{"compound": "AlB₅P₆", "space_group": "P6̄2m", "method": "PBE0@PBE", "computed smallest direct gap [eV]": 1.545}
{"compound": "InAl2P3", "space_group": "P3m1", "method": "GW (G0W0 from PBE)", "computed smallest direct gap [eV]": 2.844}
{"compound": "ordered PbS₀.₄Se₀.₂Te₀.₄", "space_group": "R3m", "method": "rSCAN", "computed smallest direct gap [eV]": 1.419}
{"compound": "Ga₂CS", "space_group": "R3m", "method": "r2SCAN+rVV10", "computed smallest direct gap [eV]": 1.651}
{"compound": "antifluorite disodium selenide", "space_group": "Fm3̄m", "system": "-2% uniaxial deformation along [001]", "method": "DFT-LDA", "computed smallest direct gap [eV]": 2.114}
{"compound": "ordered Mo₀.₅W₀.₅S₂", "space_group": "C2/m", "system": "+1% (100) biaxial strain", "method": "PBE+D3(BJ)", "computed smallest direct gap [eV]": 1.585, "measured": "unstrained Mo0.5W0.5S2 (alloy, P63/mmc): smallest direct gap = 1.85 eV (photoluminescence)"}
{"compound": "LiAlS2", "space_group": "P3m1", "method": "GW (G0W0 from PBE)", "computed smallest direct gap [eV]": 3.221}
{"compound": "ordered Ge₀.₅Si₀.₅O₂", "space_group": "F4̄3m", "method": "PBE+U", "computed smallest direct gap [eV]": 4.039}
{"compound": "ordered Ge₀.₂Si₀.₈C", "space_group": "P3m1", "system": "at the lattice parameters of SnSi₄C₅", "method": "DFT (PBEsol)", "computed smallest direct gap [eV]": 2.754}
{"compound": "ordered Sc₀.₂₅Ga₀.₂₅Al₀.₅N", "space_group": "Pm", "method": "DFT (PBEsol)", "computed smallest direct gap [eV]": 3.184}
{"compound": "MoSeTe", "space_group": "P3m1", "system": "+3% shear strain between [11-20] and [0001]", "method": "DFT-LDA", "remark": "doubtful: the gap is so narrow that the bands may be crossed or inverted", "computed smallest direct gap [eV]": 0.827}
{"compound": "ordered Sn₀.₅Ge₀.₅Te", "system": "2D form", "method": "MS2", "computed smallest direct gap [eV]": 0.729}
{"compound": "magnesium telluride", "space_group": "F4̄3m", "method": "HSE06+D3(BJ)", "computed smallest direct gap [eV]": 3.252, "measured": "band gap = 3.4 eV (zincblende, direct, low temperature)"}
{"compound": "ordered BaSnSe₁.₅S₀.₅", "space_group": "I4/mmm", "system": "at a pressure of 1 GPa", "method": "DFT (PBE)", "computed smallest direct gap [eV]": 0.353}
{"compound": "copper antimony disulphide", "space_group": "Pnma", "system": "+1% uniaxial deformation along [001]", "method": "PBE+D3(BJ)", "computed smallest direct gap [eV]": 1.049, "measured": "unstrained CuSbS2 (Pnma): smallest direct gap = 1.6 eV (300 K, optical absorption)"}
{"compound": "ordered W₀.₅Mo₀.₅SSe", "space_group": "P3m1", "method": "GFN1-xTB (tight binding)", "computed smallest direct gap [eV]": 0.369, "measured": "W0.5Mo0.5SSe (alloy, P63/mmc): optical gap = 1.74 eV (nanostructure, UV-Vis absorbance)"}
{"compound": "SnSi3CGe3", "space_group": "Cm", "system": "-0.75% biaxial strain in the (001) plane", "method": "GFN1-xTB (tight binding)", "remark": "doubtful: the gap is so narrow that the bands may be crossed or inverted", "computed smallest direct gap [eV]": 0.348}
{"compound": "In₅ScN₆", "space_group": "R3", "method": "r2SCAN meta-GGA", "computed smallest direct gap [eV]": 0.916}
{"compound": "Sn₂AlBiO₆", "space_group": "Fm3̄m", "method": "rSCAN", "remark": "doubtful: the gap is so narrow that the bands may be crossed or inverted", "computed smallest direct gap [eV]": 0.725}
{"compound": "zinc telluride", "system": "-1.5% uniaxial deformation along [110]", "method": "PBE0", "computed smallest direct gap [eV]": 2.572, "measured": "unstrained ZnTe (F-43m): band gap = 2.26 eV (bulk)"}
{"compound": "ZnSnO₂", "space_group": "I4mm", "method": "r2SCAN meta-GGA", "computed smallest direct gap [eV]": 1.657}
{"compound": "MgZnSn4O10", "space_group": "Amm2", "system": "+2% biaxial strain in the (001) plane", "method": "HSE06@PBE", "computed smallest direct gap [eV]": 3.205}
{"compound": "ordered Cd₀.₅Zn₀.₅S₀.₇₅Se₀.₂₅", "space_group": "P3m1", "system": "+1.5% uniaxial deformation along [0001]", "method": "mBJ", "computed smallest direct gap [eV]": 2.533}
{"compound": "TiSnS4", "system": "sheet, on the lattice of ZrSnS4", "method": "HSE06 hybrid DFT", "computed smallest direct gap [eV]": 1.625}